DFT results

1. MgGaAlSeS2Te [P1, no. 1]: r²SCAN calculated energy band gap 2.5 eV
2. Co4PtAl5 [P4/mmm, no. 123]: r²SCAN cell length a 2.806 angstrom, c-axis lattice parameter 15.11 angstrom
3. NbW8 [I4/mmm]: PET-OMat-S (machine-learned potential) formation energy from the elements 0.0 eV/atom
4. MnSnSe4, neutral Se vacancy (next to 1 Mn and 2 Sn) in a sheet, 36-atom host supercell, chemical potentials taken from the elemental phases: MACE-MPA-0 (machine-learned potential) defect formation enthalpy ΔH_f 0.8 eV
5. SrCaRuH6 [F-43m, no. 216]: r²SCAN m_e* 0.70 m_e
6. δ2-molybdenum mononitride: GGA-PBEsol volume per atom 10 Å³ per atom [observed: MoN (P63mc): volume = 10.01 Å³/atom (diffraction)]
7. PdCu2(001) [I4/mmm, no. 139], 17.8 Å slab: r²SCAN calculated energy band gap 0.0 eV
8. zincblende indium bismuthide: GAM electronic density of states near the Fermi level (within about 0.4 eV) 0.207 states/eV per atom
9. Cd3Zn2S3Se2 [Imm2], neutral Li interstitial, 30-atom cell, from the pure elements: GGA-PBEsol defect formation enthalpy ΔH_f 0.0 eV
10. Hf6TiN7 [R-3, no. 148]: HSE12s (remark: doubtful) electronic density of states near the Fermi level (within about 0.4 eV) 0.295 states/eV per atom
11. Co8C3N [C2/m, no. 12]: PET-OMat-S (machine-learned potential) volume per atom 9 Å³ per atom
12. SrMg2Ag(001) [Cmcm, no. 63], 12.6 Å slab: HSE calculated energy band gap 0.0 eV
13. Zr3Te2Se [R32, no. 155]: r²SCAN calculated energy band gap 0.0 eV
14. Mn5PtC2 [Immm, no. 71]: MACE-MPA-0 (machine-learned potential) (remark: doubtful: the cell is unstable against strain in DFT) G_VRH 102.0 GPa, Young's modulus (Voigt–Reuss–Hill average) 262.6 GPa, polycrystalline Poisson's ratio ν (Hill average) 0.287, isotropic aggregate V_P 5.818 km/s, S-wave velocity of the polycrystalline material 3.180 km/s, θ_D from the mean sound velocity 487.5 K
15. Ti3AlC [R-3m, no. 166], Mo replacing Al, 1 out of 7: r²SCAN+rVV10 (remark: doubtful: it includes the strain energy of another functional's geometry) substitutional energy 1.6 eV
16. Cr3CN(110) [Cmcm, no. 63], 5.3 Å slab: GGA-PBEsol electronic density of states near the Fermi level (within about 0.2 eV) 0.967 states/eV per atom
17. Be3Cd12As2Se13 [P1, no. 1], two solute atoms near each other: GGA-PBEsol E_int of the pair (< 0 for attraction) -0.989 eV
18. HfTe [P-6m2, no. 187]: r²SCAN cell length a 3.751 angstrom, c-axis lattice parameter 3.848 angstrom
19. Pd2AgAuZn [Cmcm, no. 63]: r²SCAN+SOC electronic density of states near the Fermi level (within about 0.4 eV) 0.254 states/eV per atom, alloy formation enthalpy from the I4/mmm parent compounds Pd2Au2Zn and Pd2Ag2Zn -20.26 meV atom⁻¹
20. Ba2Mg6In [C2/m], La substituting for Ba, 1 in 8: r²SCAN electronic density of states near the Fermi level (within about 0.4 eV) 0.584 states/eV per atom
21. TiMo2NbSe8 [Pmm2, no. 25], neutral Ti on the Mo site (site 2 of 2), 24-atom host supercell, chemical potentials taken from the elemental phases: HSE (remark: doubtful: it includes the strain energy of another functional's geometry) defect formation enthalpy ΔH_f -0.9 eV
22. ZrCo3Ni3Ge6 [P31m], neutral Ni vacancy, 39-atom cell: GGA-PBEsol electronic density of states near the Fermi level (within about 0.4 eV) 0.666 states/eV per atom
23. VCr2Pt8 [Immm], (001) surface, 17.3 Å film: r²SCAN+rVV10 work function Φ 5.0 eV
24. CoCuSn6 [R-3, no. 148]: HSE (remark: doubtful: it includes the strain energy of another functional's geometry) formation energy from the elements 0.2 eV/atom
25. TiNbWAl [F-43m]: HSE (remark: doubtful: it includes the strain energy of another functional's geometry) formation energy from the elements -0.2 eV/atom
26. TiVN [P2_1/c, no. 14]: SevenNet-l3i5 (machine-learned potential) formation energy from the elements -1.2 eV/atom
27. BaMg2Ag2Ga2 [R-3m]: GGA-PBEsol electronic density of states near the Fermi level (within about 0.4 eV) 0.534 states/eV per atom
28. Ta2TiNb3Pt2 [C2, no. 5]: MACE-MPA-0 (machine-learned potential) formation energy from the elements -0.5 eV/atom
29. HfTiSnS6 [Cm], neutral S vacancy (next to 1 Sn and 2 Ti), 27-atom cell, from the pure elements: LDA (remark: doubtful: it includes the strain energy of another functional's geometry) defect formation enthalpy ΔH_f 1.7 eV
30. YbPdZn(001) [Pnma, no. 62], 15.6 Å slab: HSE (remark: doubtful: it includes the strain energy of another functional's geometry) specific surface energy 1.0 J/m²
31. MgBeSe2(11-20) [P3m1, no. 156], 5.8 Å slab: PBEsol+D3(BJ) calculated minimum direct band gap 2.886 eV
32. Sn5SiGe6 [P1, no. 1], neutral Ge on the Sn site (next to 1 Ge, 2 Si and 1 Sn), 24-site supercell: WC electronic density of states near the Fermi level (within about 0.4 eV) 0.104 states/eV per atom